Calculated properties

HSE06 run on As4Sc5Se (110) surface (I4/m, no. 87), 12.1 Å slab (remark: doubtful: it includes the strain energy of another functional's geometry) finished: surface energy per unit area = 1.20 J/m^2
HISS run on Co3Al2Si (P4/mmm) finished: electronic DOS in a window of about ±0.4 eV centered on the Fermi energy = 0.241 states/eV per atom, near-EF spin polarization = -2.70 %, largest atomic spin magnetic moment = 1.036 μB
r²SCAN+rVV10 run on GePb4Te5 (100) surface (I4, no. 79), 15.0 Å slab finished: electron affinity χ = 3.73 eV
HSE12 run on Cu2PtRh (11-20) surface (R3m, no. 160), 8.0 Å slab (remark: doubtful: it includes the strain energy of another functional's geometry) finished: surface energy per unit area = 1.93 J/m^2
vdW-DF2 run on Pt3SeS5, sheet (remark: doubtful) finished: VBM depth below vacuum = 6.41 eV
HSE06+D3(BJ) run on Ti2Sn2SSe7 (Cm) finished: theoretical band-gap energy = 0.00 eV
WC run on AgCu2Ni (I4/mmm, no. 139) (remark: doubtful: it includes the strain energy of another functional's geometry) finished: formation energy = 0.16 eV atom⁻¹
GW (G0W0 from r²SCAN) run on 2H-BaNiO3, bromine-for-oxygen substitution (Br_O), 2.78% Br-doped finished: theoretical electronic gap between occupied and empty levels = 1.195 eV
HSE06 run on Al3Ni2Ru (101) surface (P4/mmm, no. 123), 5.6 Å slab finished: electronic DOS in a window of about ±0.2 eV centered on the Fermi energy = 0.386 states/eV per atom
rVV10 run on Co11Ir3 (P-6m2, no. 187) (remark: doubtful: it includes the strain energy of another functional's geometry) finished: formation energy = 0.11 eV atom⁻¹
PBEsol run on SeSnTe (001) surface (Pnma, no. 62), 8.8 Å slab finished: mean nearest-neighbour distance = 2.784 Å, geometric slab thickness excluding atomic radii = 7.703 Å, minimum atomic pair distance r_min = 2.686 Å
r2SCAN run on Ruddlesden-Popper Ba2O4Sn (I4/mmm, no. 139), germanium-for-oxygen substitution (Ge_O) (next to 1 Sn), site fraction 1/20 finished: substitution energy = 7.64 eV
HSE06 run on P2Rh2Sr (I4/mmm, no. 139), neutral phosphorus on the rhodium site (P_Rh), 25-atom supercell, referenced to the pure elements (remark: doubtful: it includes the strain energy of another functional's geometry) finished: E_form = 2.60 eV
SevenNet-0+D3(BJ) (machine-learned potential) run on SnPtS3Se (Cm) finished: average volume per atom = 20.6 Å^3/atom
HSE06 run on In2LaPd, thin (001)-oriented layer, approx. thickness 11 Å, Sn instead of the outermost In finished: theoretical band-gap energy = 0.00 eV
PBEsol run on BaCaCuBiO5 (P4mm), N substituting for O (4-fold site), 1 in 20 (remark: doubtful) finished: substitution energy = 3.93 eV
HSE06 run on InN3Sc2 (Pmmm, no. 47), neutral nitrogen monovacancy (V_N) (site 4 of 4), 48-atom supercell, referenced to the pure elements (remark: doubtful: it includes the strain energy of another functional's geometry) finished: E_form = 4.23 eV
PET-OMAD-S (machine-learned potential) run on Al2GaIn3Sb6 (Pmm2, no. 25), phosphorus-for-antimony substitution (P_Sb) (site 3 of 4), site fraction 1/24 finished: substitution energy = -0.32 eV
LDA (VWN) run on Bi4SSe4Te (C2/m, no. 12) finished: theoretical band-gap energy = 0.29 eV
PET-OMat-S (machine-learned potential) run on GeLiLuNi (110) surface (F-43m, no. 216), 4.3 Å slab finished: surface energy per unit area = 0.83 J/m^2
DSH run on CaMg3O4 (Pmmm, no. 47), neutral oxygen monovacancy (V_O) (site 3 of 3), supercell of 32 atoms (remark: doubtful) finished: theoretical widest gap in the density of states around EF = 4.315 eV
HSE06 run on CsNbTe4Tl2 (I-42m, no. 121) finished: formation energy = -0.60 eV atom⁻¹
r²SCAN+SOC run on Au2Ca2GaMg3 (Cm, no. 8) finished: electronic DOS in a window of about ±0.4 eV centered on the Fermi energy = 0.445 states/eV per atom
r2SCAN run on HfZrCS (R3m), neutral Zr vacancy, 28-atom cell, from the pure elements finished: E_form = 4.69 eV
rev-vdW-DF2 run on PtS2SnTe2 (P3m1, no. 156) finished: electronic DOS in a window of about ±0.4 eV centered on the Fermi energy = 0.296 states/eV per atom
HISS run on In3La3NiPt2 (10-10) surface (P-62m, no. 189), 19.7 Å slab finished: electronic DOS in a window of about ±0.2 eV centered on the Fermi energy = 0.627 states/eV per atom
r2SCAN run on GeHf2 (I4/mcm, no. 140) finished: average volume per atom = 19.2 Å^3/atom
r2SCAN run on Co2Pt (110) surface (I4/mmm, no. 139), 5.6 Å slab finished: net magnetization = 1.50 Bohr magnetons per atom
HSE06 run on CoFeNiPt (P2/m, no. 10) finished: net magnetization = 1.60 Bohr magnetons per atom; vs measured: Fe0.25Co0.25Ni0.25Pt0.25 (alloy, Fm-3m): saturation moment per atom 1.456 μB (50 K, isothermal magnetization curve)
PET-MAD-S 1.6 (machine-learned potential) run on BiCa4ITe2 (100) surface (I4/mmm, no. 139), 15.8 Å slab finished: surface energy per unit area = 0.34 J/m^2
SOGGA run on Al4CoCu3 (P4/mmm, no. 123), silicon-for-aluminum substitution (Si_Al) (next to 6 Al and 8 Cu), site fraction 1/16 finished: electronic DOS in a window of about ±0.4 eV centered on the Fermi energy = 0.313 states/eV per atom, near-EF spin polarization = -7.43 %, M_tot per cell = 1.415 μB, largest atomic spin magnetic moment = 0.404 μB
r²SCAN+SOC run on Bi3Mg4 (I-43d, no. 220), neutral magnesium on the bismuth site (Mg_Bi), Bi-rich environment, 28 atoms per supercell finished: E_form = 1.48 eV